Computed values

Rb2HgSiSe4 (space group I-42m) was studied in HSE06, where its enthalpy of formation equals -0.86 eV/atom.

Within r2SCAN, K₂Cs₂H₃Br (space group Pmmm, no. 47) is found to have an average bond length from K to its 6 closest atoms of 3.232 Å.

Within SevenNet-0 (machine-learned potential), La2RuZn3 (space group R-3m) (remark: doubtful: it relaxed to a cell whose proportions differ from the given one's by over 8%) is found to have a wavenumber of the lowest-lying optical phonon at the Brillouin zone centre (negative if imaginary) of -39.75 cm^-1.

HgBeZnTe₃ (mercury beryllium zinc telluride) (space group P3m1, no. 156) was studied in PBEsol, where its calculated minimum vertical band gap equals 0.615 eV.

Within r2SCAN, Na4Br3I (space group Pm-3m) is found to have an enthalpy of formation of -1.80 eV/atom.

4H-ZnS (space group P63mc) (+1.6% uniaxial strain along [0001]) was studied in Stillinger-Weber (force field), where its strain energy E_s equals 0.989 meV atom⁻¹ and its axial stress under uniaxial loading (tensile positive) equals 1.003 GPa.

the W-Ru-Al compound WRuAl₂ (space group I4/mmm, no. 139) was studied in PBEsol, where its density of electronic states g(E) within roughly 0.2 eV on either side of the Fermi level equals 0.718 states/eV per atom, its ⟨v_F⟩ equals 5.220 10⁵ m/s, its polycrystalline shear modulus in the Voigt-Reuss-Hill approximation equals 61.84 GPa, its modulus of elasticity (Hill average) equals 168.7 GPa, its C11 equals 267.2 GPa and its C12 equals 214.4 GPa.

Hg₂CdS₂Se (space group R3m, no. 160) was studied in HSE06, where its enthalpy of formation equals -0.39 eV/atom.

Al₃In₄P₄Sb₃ (space group R3m, no. 160) was studied in AK13, where its conduction-band effective mass equals 0.16 m_e.

Ga₂InAsP₂ (space group I4̄m2, no. 119) was studied in PBE0-1/3, where its calculated E_gap equals 2.72 eV.

In the lab, LiI (Fm-3m) shows a refractive index of 1.96 (at 470 nm, Eu-activated). Within HSE06+BSE, LiI (lithium iodide) (space group P6₃mc, no. 186) is found to have an electron–hole binding energy of the lowest direct excitonic state of 0.548 eV, a lowest optically allowed excitonic transition energy of 4.856 eV and a refractive index n at 589 nm with electron-hole interaction of 2.035.

CoGeN2 (space group P63/mmc) was studied in HSE06, where its C33 equals 624.5 GPa, its C44 equals 92.75 GPa, its isotropic Poisson ratio (VRH) equals 0.348, its v_L (polycrystal) equals 6.882 km s⁻¹, its transverse acoustic velocity v_T in polycrystalline form equals 3.326 km s⁻¹ and its Θ_D (elastic) equals 515.2 K.

When ZrGe2 (Cmcm) is measured, the volume is 17.78 Å³/atom (diffraction). ZrGe2 (space group P21/m) was studied in BEEF-vdW, where its volume per atom equals 18.6 A^3/atom.

Within r2SCAN, the Mg-Cd-Zn compound Mg₆CdZn (space group I4/mmm, no. 139) is found to have an enthalpy of formation of -0.02 eV/atom.

Within LDA, the Nb-Ni-Cu compound NbNi₂Cu (space group P4/mmm, no. 123) (lattice fixed to that of NbIr₂Cu) is found to have a magnetization M of 0.17 μB/atom.

AlNbO4 (space group Cmmm) (+1.5% uniaxial strain along [100]) was studied in HSE06, where its volume per atom equals 10.4 A^3/atom.

Within LDA, CsVN₂ (cesium vanadium nitride) (space group Fd3̄m, no. 227) is found to have a calculated minimum vertical band gap of 0.557 eV.

B₅P₃NSb (space group R3m, no. 160) was studied in PET-OMat-S (machine-learned potential), where its wavenumber of the lowest-lying optical phonon at the Brillouin zone centre (negative if imaginary) equals 92.00 cm^-1.

Ga2Al4P3As3 (space group P3m1) was studied in PBEsol, where its wavenumber of the lowest-lying optical phonon at the Brillouin zone centre (negative if imaginary) equals 44.59 cm^-1.

Within PBEsol, Sr₂ZrTiO₆ (strontium zirconium titanium oxide) (space group C2/m, no. 12) (+1.6% biaxial strain in (001), no Poisson relaxation) (remark: without LO-TO splitting) is found to have a highest optical phonon frequency at Γ of 773 cm^-1.

1T-VS2 (space group P-3m1) was studied in r2SCAN+D3(BJ), where its volume per atom equals 17.4 A^3/atom.

Within HSE06, ZrCo₃B (zirconium cobalt boride) (space group Pm3̄m, no. 221) is found to have an enthalpy of formation of -0.08 eV/atom.

Al₂Ga₂As₃Sb (space group Cmm2, no. 35) was studied in PBEsol, where its hole conductivity effective mass (directional harmonic mean) equals 0.122 m_e, its polycrystalline shear modulus in the Voigt-Reuss-Hill approximation equals 37.48 GPa, its modulus of elasticity (Hill average) equals 94.39 GPa, its isotropic Poisson ratio (VRH) equals 0.259 and its H_V (empirical estimate) equals 5.659 GPa.

SnGaZn₂Cd₄La₂ (space group C222, no. 21) was studied in r2SCAN, where its density equals 7.327 g/cm^3, its mean nearest-neighbour (NN) spacing equals 2.833 Å, its lattice parameter a equals 6.437 Å, its b-axis lattice constant equals 11.39 Å, its cell length c equals 6.468 Å and its ⟨d⟩ from the Cd site to its 5 NNs equals 2.726 Å.